Calculated properties

Al4CuIr5 [P4/mmm, No. 123], (110) face, 8.4 Å thick film by DFT (r2SCAN) => electronic density of states near the Fermi level (within about 0.2 eV) 0.573 states/eV per atom
Au4Si [C222_1, No. 20], (100) face, 11.7 Å thick film by hybrid DFT (HSE06) => calculated bandgap energy 0.00 eV
Te4BiAs3Cl4 [Cm] by r²SCAN+D3(BJ) => directional harmonic mean hole mass ⟨1/mh*⟩⁻¹ 0.691 m_0, energy relative to the composition-weighted average of TeAsCl and TeBiCl in their P63mc forms 6.576 meV/atom
Ni [R-3m, No. 166], neutral interstitial nickel (Ni_i), simulation box of 27 atoms by DFT-PBEsol (remark: doubtful: it relaxed to a cell whose proportions differ from the given one's by over 8%) => electronic density of states near the Fermi level (within about 0.4 eV) 1.553 states/eV per atom, degree of spin polarisation around EF -62.63 %, total magnetic moment per cell 16.99 μ_B, maximum site-projected spin moment 0.699 μ_B
HfTi2Te2Se4 [C2/c] by MACE-MPA-0 (machine-learned potential) (remark: doubtful: it includes the strain energy of another functional's geometry) => heat of formation -1.05 eV per atom
CaIr2Zr [P4/mmm, No. 123], (110) face, 11.4 Å thick film by DFT (r2SCAN) => electronic density of states near the Fermi level (within about 0.2 eV) 0.789 states/eV per atom
AlRu2Ti [P4/mmm, No. 123], neutral aluminum-on-titanium antisite (Al_Ti), simulation box of 32 atoms by DFT (r2SCAN) => average outward relaxation of the first-neighbor shell around the defect -0.003 angstrom, largest displacement magnitude among host-lattice atoms 0.040 angstrom
Cs2SiZn [Cmcm, No. 63], neutral missing cesium atom (v_Cs), simulation box of 32 atoms by DFT-PBEsol (remark: doubtful: the moment doesn't fit the electron count, so bands are partly filled on this k-mesh) => total magnetic moment per cell 0.743 μ_B, maximum site-projected spin moment 0.044 μ_B
Ca2InIr2, (100) thin film, thickness: approx. 10 Å, indexing: ordered cell, substitution: Ba for outermost Ca by DFT-PBEsol => nearest-neighbor distance averaged over all atoms 2.686 angstrom, thickness between the outermost atoms 10.29 angstrom, dNN between a substituted site and the rest of the film 3.074 angstrom
Bi5SbSe2Te7 [Cm], sheet, 2 layers by HSE06+D3 => nearest-neighbor distance averaged over all atoms 3.025 angstrom, thickness between the outermost atoms 17.68 angstrom, average interlayer spacing 10.36 angstrom
Ba3In2O6 [I4/mmm] by DFT (r2SCAN) => unit-cell edge length a 4.203 angstrom, cell parameter along the c axis 21.65 angstrom; vs lab value: a = 4.192, c = 21.689 Å (diffraction)
HfZr2Co3 [P-3m1], (10-10) surface, 3.8 Å film by HISS (remark: doubtful) => magnetization M 0.41 μ_B/atom
AsAu2Pd10Sb [I4/mmm, No. 139] by hybrid DFT (HSE06) => calculated bandgap energy 0.00 eV
Mg2MnS6Sc2 [C2/m, No. 12] by PET-OMat-S (machine-learned potential) => bulk elastic modulus 58 GPa
Mg2N2Zn [C2/m, No. 12], (100) face, 18.5 Å thick film by BEEF-vdW => electron affinity (EA) 3.78 eV
OTi3Zn [Cmcm, No. 63], neutral missing titanium atom (v_Ti) (site 2 of 2), relative to the pure elements, supercell of 30 atoms by DFT (r2SCAN) => E_f 2.34 eV
Ba3HgP4Zn [Cm, No. 8] by PET-OMAD-S (machine-learned potential) => transverse elastic wave velocity in the polycrystal 2.192 km s⁻¹, Debye temperature from elastic constants 244.9 K
BaFe2Se4 [I4/m, No. 87], (100) face, 11.5 Å thick film by PBEsol+DMFT => max. long-lived d moment (PM state) 2.651 μ_B, maximum instantaneous local moment of a d shell 2.877 μ_B
cubic double perovskite AlNbO6Sr2, barium-on-strontium substitution (Ba_Sr), site fraction 1/8 by hybrid DFT (HSE06) => calculated largest energy gap near the Fermi level 4.603 eV, calculated ε(lowest unoccupied) − ε(highest occupied) 4.603 eV
K3O14V5 [P31m, No. 157], sulfur-on-oxygen substitution (S_O) (site 1 of 4), site fraction 1/28 by r²SCAN0 => calculated largest energy gap near the Fermi level 3.728 eV, calculated ε(lowest unoccupied) − ε(highest occupied) 3.728 eV
Mg5Ag4Cu [P4/mmm], neutral Ag vacancy (8-fold site), 40-atom cell, from the pure elements by BEEF-vdW (remark: doubtful: it includes the strain energy of another functional's geometry) => E_f 0.76 eV
MgCdHg2Te4 [I-42m], Ga substituting for Hg, 1 in 8 by DFT-PBEsol => substitutional energy 0.26 eV
6H-BaRuO3 [P63/mmc], Cl substituting for O (site 1 of 2), 1 in 18 by DFT (r2SCAN) => electronic density of states near the Fermi level (within about 0.4 eV) 0.672 states/eV per atom
Bi2GaSb3Te9 [Cm, No. 8], 2D slab, 2-layer-thick film by r²SCAN+D3(BJ) => calculated direct gap Eg,dir 0.452 eV
Al2Te2ClI [P1] by HSE06+D3 => directional harmonic mean hole mass ⟨1/mh*⟩⁻¹ 0.632 m_0
AgBaBiTe3 [P2_1/m, No. 11] by DFT (r2SCAN) => heat of formation -0.85 eV per atom
Pd2PtSc [P4/mmm, No. 123], neutral missing palladium atom (v_Pd), relative to the pure elements, supercell of 32 atoms by r²SCAN+SOC (remark: doubtful: it includes the strain energy of another functional's geometry) => E_f 1.77 eV
Cu2NiO3 [Pmmn, No. 59], (010) face, 4.7 Å thick film by DFT (LDA) (remark: not the ground state; doubtful: it includes the strain energy of another functional's geometry) => surface energy σ 1.02 J m⁻²
Pd3Se2 [Cmcm, No. 63], chlorine-on-selenium substitution (Cl_Se) (8-fold site), site fraction 1/12 by DFT-PBEsol => electronic density of states near the Fermi level (within about 0.4 eV) 0.575 states/eV per atom
CaYAgS3 [P21/m] by hybrid DFT (HSE06) => unit-cell edge length a 7.375 angstrom, b lattice parameter 3.940 angstrom, cell parameter along the c axis 9.547 angstrom, density ρ 4.133 g/cm3, nearest-neighbor distance averaged over all atoms 2.647 angstrom, cell angle beta (conventional cell) 105.3 °
CRhTi2 [R-3m, No. 166], (11-20) face, 4.4 Å thick film by PBEsol+DMFT => max. long-lived d moment (PM state) 0.243 μ_B, maximum instantaneous local moment of a d shell 1.569 μ_B, quasiparticle mass enhancement 1.270
Cd3Se3TeZn [Pmm2, No. 25], neutral missing cadmium atom (v_Cd) (site 3 of 3), simulation box of 32 atoms by DFT-PBEsol => calculated largest energy gap near the Fermi level 0.651 eV, calculated ε(lowest unoccupied) − ε(highest occupied) 0.000 eV